Calculated properties

Within PET-OMAD-S (machine-learned potential), LiAgNb₂O₆ (space group R3, No. 146) is found to have a V/N of 12.1 Å^3/atom.

A sheet of Bi2Te3 (space group R-3m) (1 layer) was studied in HSE06, where its calculated energy band gap equals 1.58 eV. Measurements on Bi2Te3 (rhombohedral tetradymite, R-3m) find a band gap of 0.14 eV (film, 10 layers, 300 K, ARPES).

Within GGA-PBEsol, NaAlSi (space group P4/nmm, No. 129) is found to have a near-Fermi-level density of states (DOS, window half-width ≈ 0.4 eV) of 0.154 states/eV per atom.

Within GGA-PBEsol, a slab cut parallel to the (010) plane of SnGeO₄ (film thickness ~7 Å, plane indexed on the ordered lattice, Se replacing the outermost O atoms) is found to have a near-Fermi-level density of states (DOS, window half-width ≈ 0.2 eV) of 0.240 states/eV per atom.